Compound, Space group, Case, Theory, Remark, Result, measured
PbHfSiO5, C2/c, "+1.5% biaxial strain in the (100) plane, other dimensions held", DFT (r2SCAN), -, harmonic mean of the directional hole effective masses 1.439 m₀; strain energy per atom 5.911 meV/atom; average in-plane stress (σxx + σyy)/2 (tensile > 0) 4.889 GPa, -
Hg3Se2Te, P31m, with the lattice vectors of Cd3Se2Te, DFT (PBEsol), -, calculated bandgap energy 0.00 eV, -
Zn2CoY3, P4/mmm, at 3 GPa, DFT (r2SCAN), -, mean atomic volume 20.8 Å3/atom, -
Cu4LiPd7, Pmm2, -, DFT (PBEsol), -, density ρ 10.38 g cm⁻³; mean distance to the closest neighbouring atom 2.587 Å; unit-cell parameter a 2.706 Å; lattice parameter b 8.011 Å; lattice parameter c 7.424 Å; mean bond length between the Pd site and its 12 nearest neighbours 2.685 Å, -
HgSn2Pb3Te6, C2/m, -, DFT (r2SCAN), -, mean atomic volume 32.9 Å3/atom, -
CoVBaP2, I-4m2, -, WC, -, electronic DOS in a window of about ±0.2 eV centered on the Fermi energy 0.902 states/eV per atom; spin polarisation of the electronic states near the Fermi level 35.67 %; largest atomic spin magnetic moment 0.501 Bohr magnetons, -
NaKPH, P3m1, -, DFT (PBEsol), -, lowest zone-center optical phonon frequency (negative if imaginary) 79.78 cm^-1, -
SnRh2Np2, P4/mbm, under uniaxial strain of +1% in the [001] direction, DFT (PBEsol), -, net magnetic moment μ 1.30 μ_B/atom, -
AgSc5S8, F-43m, "under biaxial strain of +1% in the (111) plane, other dimensions fixed", DFT (r2SCAN), -, strain energy per atom 2.141 meV/atom; average in-plane stress (σxx + σyy)/2 (tensile > 0) 1.667 GPa, -
Co2RhTa, P4/mmm, "under biaxial strain of -3% in the (100) plane, other dimensions fixed", DFT (PBEsol), -, electronic DOS in a window of about ±0.2 eV centered on the Fermi energy 0.790 states/eV per atom; average vF 3.310 10⁵ m/s; strain energy per atom 48.27 meV/atom; average in-plane stress (σxx + σyy)/2 (tensile > 0) -21.90 GPa, -
Ca2Sc2O5, P4/mmm, -, hybrid DFT (HSE06), doubtful, harmonic mean of the directional hole effective masses 1.143 m₀, -
Ag5NO4Se, P4/nmm, -, hybrid DFT (HSE06), -, calculated lowest direct bandgap 1.631 eV, -
bcc argon, -, at 4 GPa, HSE06+D3, -, unit-cell parameter a 3.805 Å; density ρ 2.408 g cm⁻³; mean distance to the closest neighbouring atom 3.295 Å; shortest Ar–X distance (X in the first shell) 3.295 Å; longest center-to-vertex distance in the Ar coordination polyhedron 3.295 Å; ΔV/V -35.67 %, "Ar (fcc, Fm-3m) at ambient pressure: density = 1.771 g/cm³ (0 K)"
ZrSiO4, Cmmm, -, DFT (PBEsol), -, lowest zone-center optical phonon frequency (negative if imaginary) 133.7 cm^-1; average ε∞ 4.588; static refractive index n(0) averaged over directions 2.142, "ZrSiO4 (zircon, I41/amd): electronic permittivity = 3.84 (at optical frequencies, approximate), refractive index = 1.925 (at 589 nm)"
Al2Pt6Ni3Ir, P3m1, -, DFT (r2SCAN), -, formation energy from the elements -0.23 eV/atom, -
Al2TiTa2W3, Pm, -, EAM (force field), without LO-TO splitting, highest phonon wavenumber at q = 0 (without LO–TO splitting) 360 cm^-1, -
Co2B, I4/mcm, spins alternating (001) planes, N12, -, mean atomic volume 8.5 Å3/atom, Co2B (I4/mcm): volume = 8.85 Å³/atom (diffraction)
V2Ba3O7, I4/mmm, alternating spin-up and spin-down (110) planes, DFT (r2SCAN), -, calculated bandgap energy 0.00 eV, -
bismuth diselenide (BiSe2), C2/m, "under biaxial strain of +1.5% in the (001) plane, other dimensions fixed", r²SCAN+D3(BJ), -, mean distance to the closest neighbouring atom 2.604 Å; shortest Se–X distance (X in the first shell) 2.363 Å; longest center-to-vertex distance in the Se coordination polyhedron 2.978 Å, -
SrAg2AlSe4, I222, -, PET-OMat-S (machine-learned potential), -, formation energy from the elements -0.83 eV/atom, -
AgH4C2N3Se2, P2_1/c, with the lattice vectors of AgH4C2N3S2, revPBE0, -, calculated bandgap energy 3.81 eV, -
Zn2PdY3, P4/mmm, under uniaxial strain of +2.4% in the [001] direction, AM05, -, calculated bandgap energy 0.00 eV, -
TiRuRhAl, F-43m, +2.4% biaxial strain in the (110) plane, MS0, -, strain energy per atom 20.50 meV/atom; average in-plane stress (σxx + σyy)/2 (tensile > 0) 9.802 GPa, -
TiNbS, P4/nmm, -, SOGGA, -, electronic DOS in a window of about ±0.2 eV centered on the Fermi energy 0.602 states/eV per atom, -
Sc6As3Sb2Bi, C2/m, -, DFT (r2SCAN), -, formation energy from the elements -1.30 eV/atom, -
Ga4NiMn, P4/mmm, -, DFT (LDA), doubtful: it includes the strain energy of another functional's geometry, formation energy from the elements -0.18 eV/atom, -
C18H12IN3O3, P-1, -, vdW-DF2, -, calculated lowest direct bandgap 2.001 eV, -
GaSeS, Pmna, -, DFT (r2SCAN), -, me* 0.57 m₀, -
CdMgSe2, Amm2, +0.5% isotropic strain within the (100) plane, DFT (r2SCAN), -, calculated lowest direct bandgap 1.894 eV, -
CGe8Si3, P3m1, -, MS1, doubtful: it includes the strain energy of another functional's geometry, formation energy from the elements 0.27 eV/atom, -
VNi2Pb, P21/m, -, DFT (LDA), doubtful: it includes the strain energy of another functional's geometry, formation energy from the elements 0.16 eV/atom, -
MnCoSi, Cm, -, PBEsol+DMFT, not the ground state, maximum PM-phase persistent d-shell moment 2.846 Bohr magnetons; max. instantaneous d moment 3.149 Bohr magnetons, -